{"formula": "AlNi2Ti", "sg": "P6_3/mmc", "xc": "PBEsol", "mean atomic volume [Å³ per atom]": 12.9}
{"formula": "Tl2SnCd2Te4", "sg": "C2/m", "xc": "optB88-vdW", "hole effective mass mh* harmonically averaged over directions [m₀]": 0.314}
{"formula": "GeHfO3", "sg": "R3m", "xc": "PET-OMAD-S (machine-learned potential)", "remark": "without LO-TO splitting", "highest-frequency Γ mode without LO–TO splitting [1/cm]": 641}
{"formula": "L12 InPt3", "sg": "Pm-3m", "experiment": "volume 15.86 Å³/atom (diffraction)", "xc": "LDA", "mean atomic volume [Å³ per atom]": 15.6}
{"formula": "VPtNi", "sg": "P-6m2", "xc": "optB86b-vdW", "average DOS within approximately ±0.2 eV of the Fermi level [states/eV per atom]": 0.723, "average Fermi velocity [10⁵ m/s]": 4.184}
{"formula": "CaCl3SbSr2", "sg": "P4/mmm", "xc": "r2SCAN", "hole effective mass mh* harmonically averaged over directions [m₀]": 0.380, "highest Γ-point phonon frequency of the simulation cell [1/cm]": 237.8}
{"formula": "Cu2TiBr6", "sg": "R-3", "xc": "r2SCAN+rVV10", "elastic stiffness constant C33 [GPa]": 32.97, "elastic stiffness constant C44 [GPa]": 6.97, "νH": 0.293}
{"formula": "Hf3PtS3Se5", "sg": "P3m1", "case": "(0001) in-plane biaxial strain of -2%", "xc": "rVV10", "mean atomic volume [Å³ per atom]": 23.1}
{"formula": "Pt3SSe2Te3", "sg": "R3", "xc": "LDA", "remark": "doubtful: it includes the strain energy of another functional's geometry", "formation energy per atom [eV/atom]": -0.37}
{"formula": "AlAsGaSb", "sg": "P3m1", "case": "(0001) in-plane biaxial strain of -3.6%", "xc": "AM05", "theoretical bandgap energy [eV]": 0.17}
{"formula": "Sc2NbGaC", "sg": "P4/mmm", "xc": "PBEsol", "mean atomic volume [Å³ per atom]": 16.4}
{"formula": "B4Ta2Ti", "sg": "Immm", "xc": "PET-OMAD-S (machine-learned potential)", "formation energy per atom [eV/atom]": -0.97}
{"formula": "Mg5PdZn", "sg": "P4/mmm", "xc": "r2SCAN+SOC", "mean atomic volume [Å³ per atom]": 19.9}
{"formula": "AuBaSi", "sg": "P6_3/mmc", "xc": "PET-OMat-S (machine-learned potential)", "wavenumber of the lowest-lying optical phonon at the Brillouin zone centre (negative if imaginary) [1/cm]": 44.82}
{"formula": "Ca3Hg8Sr", "sg": "Cm", "xc": "PBEsol", "average DOS within approximately ±0.4 eV of the Fermi level [states/eV per atom]": 0.511, "highest Γ-point phonon frequency of the simulation cell [1/cm]": 192.6}
{"formula": "Al2InN4Sc", "sg": "R3m", "case": "(0001) in-plane biaxial strain of +1.5%", "xc": "r2SCAN", "mean atomic volume [Å³ per atom]": 10.4}
{"formula": "AlNO4", "sg": "P21", "xc": "r2SCAN", "wavenumber of the lowest-lying optical phonon at the Brillouin zone centre (negative if imaginary) [1/cm]": 69.06}
{"formula": "BaN8OSi6", "sg": "Imm2", "case": "-3.6% equibiaxial strain in (001), other strain components zero", "xc": "HSE06", "theoretical bandgap energy [eV]": 5.68}
{"formula": "Nb2NiSi2", "sg": "Immm", "xc": "r2SCAN", "formation energy per atom [eV/atom]": -0.77}
{"formula": "KLiMgO2", "sg": "C2/m", "xc": "HSE06", "theoretical bandgap energy [eV]": 5.09}
{"formula": "Cs4PbSb4Sn3", "sg": "P3m1", "case": "(10-10) in-plane biaxial strain of -0.8%", "xc": "LDA", "theoretical smallest direct gap [eV]": 0.442}
{"formula": "BaPt2As", "sg": "I-42d", "case": "-1% uniaxial strain along [110]", "xc": "HISS", "mean atomic volume [Å³ per atom]": 27.5}
{"formula": "CdMg2Se4Zn", "sg": "Amm2", "xc": "r2SCAN", "electron effective mass [m₀]": 0.17}
{"formula": "LaZnPO", "sg": "R-3m", "xc": "MACE-MPA-0 (machine-learned potential)", "bulk modulus K [GPa]": 104}